DFT results

Mo3Ta4 in C2/m, no. 12 was studied in SOGGA11, where its calculated band gap equals 0.0 eV. NaHCl2 in Pnnm, no. 58 (+4.5% [010] uniaxial strain, lateral dimensions fixed) was studied in G0W0+BSE, where its E_B of the lowest-lying direct exciton equals 1.050 eV, its energy of the lowest optically active exciton equals 7.197 eV and its 589 nm refractive index with excitonic contributions included equals 1.630. CrSi2-type TaGe2 was studied in r2SCAN, where its formation energy per atom equals -0.2 eV per atom. AuK2Rb2Br2Cl in P2/m, no. 10 (biaxially strained by +1.2% in the (001) plane) was studied in BEEF-vdW, where its energy difference ΔE with respect to the unstrained lattice equals 0.561 meV atom⁻¹ and its mean biaxial stress (tension positive) equals 0.212 GPa. Within PET-MAD-S 1.6 (machine-learned potential), W2Zr5 in R-3m, no. 166 is found to have a cell volume per atom of 21 Å^3/atom. Within r2SCAN, ZnNa2F4 in I4/mmm, no. 139 is found to have a CBM effective mass of 0.54 m_0. HgMg5S4Se2 in P3m1, no. 156 (biaxially strained by -1.5% in the (11-20) plane) was studied in r2SCAN, where its cell volume per atom equals 24 Å^3/atom. Within SevenNet-l3i5 (machine-learned potential), Cs4NiPtSe4 in Cm is found to have a formation energy per atom of -0.8 eV per atom. Ag6Ta7 in R-3m, no. 166 was studied in PBEsol, where its formation energy per atom equals 0.4 eV per atom. AuAgSiSSe2 in P2_1, no. 4 was studied in r2SCAN (remark: doubtful: the cells may differ in a second way, such as a distortion that only some of them made, so their differences needn't come from the stated change), where its cell volume per atom equals 26 Å^3/atom. CoNi6AgAl8 in Cmmm was studied in PBEsol+SOC, where its magnetization M equals 0.0 μ_B/atom. ScTlF6 in R-3, no. 148 was studied in PBEsol, where its C33 equals 44.67 GPa, its C44 equals 26.25 GPa, its Poisson's ratio (Voigt–Reuss–Hill average) equals -0.001, its isotropic aggregate V_P equals 2.660 km/s, its v_t (polycrystal) equals 1.881 km/s and its Θ_D (elastic) equals 239.2 K. PdFe7 in Pmmm, no. 47 was studied in MACE-MPA-0 (machine-learned potential) (remark: without LO-TO splitting), where its maximum zone-center phonon frequency (no LO-TO splitting) equals 265 1/cm. Y3PSb2 in P-3m1, no. 164 (biaxially strained by -0.75% in the (0001) plane) was studied in r2SCAN, where its a-axis lattice constant equals 4.208 Å, its length of lattice vector c equals 10.62 Å, its ρ_calc equals 5.518 g/cm3, its ⟨d_NN⟩ equals 2.974 Å, its min. P–1NN distance equals 2.889 Å and its longest P–X distance (X = first-shell neighbor) equals 2.889 Å. When InTe (Fm-3m) is measured, the volume is 29.22 Å³/atom (diffraction). Within LDA, InTe-II is found to have a cell volume per atom of 28 Å^3/atom. Within PET-OMat-S (machine-learned potential), InCoY in C2/m, no. 12 is found to have a formation energy per atom of -0.3 eV per atom. Within r2SCAN, Al3SbO7 in R3m, no. 160 (constrained to the Al3PO7 lattice) is found to have a ⟨d_NN⟩ of 1.779 Å and a mean distance between the antimony site and the 4 closest atoms of 1.832 Å. Within r2SCAN, VBaAs2O8 in C2/m, no. 12 is found to have a formation energy per atom of -2.1 eV per atom. Measurements on Co3P2O8 (P21/c) find a volume of 11.17 Å³/atom (diffraction). Within PBEsol, Co3P2O8 in P-1 is found to have a cell volume per atom of 11 Å^3/atom. Within LDA, In5Zr4Al in P4/mmm, no. 123 is found to have an electronic density of states near the Fermi level (within about 0.2 eV) of 0.611 states/eV per atom. B20 CrSi (biaxially strained by +1.5% in the (111) plane) was studied in BEEF-vdW, where its energy difference ΔE with respect to the unstrained lattice equals 6.648 meV atom⁻¹ and its mean biaxial stress (tension positive) equals 5.775 GPa. Sr4As2ClBr in P-1 (at 6 GPa) was studied in LDA, where its calculated band gap equals 0.2 eV. Within optB88-vdW, C26H26S2 in P-1 (at 1 GPa) is found to have a direction-averaged hole mass m_h (harmonic mean) of 1.687 m_0. Ni4Fe3W in I4/mmm, no. 139 (pressure: 4 GPa) was studied in PBEsol, where its calculated band gap equals 0.0 eV.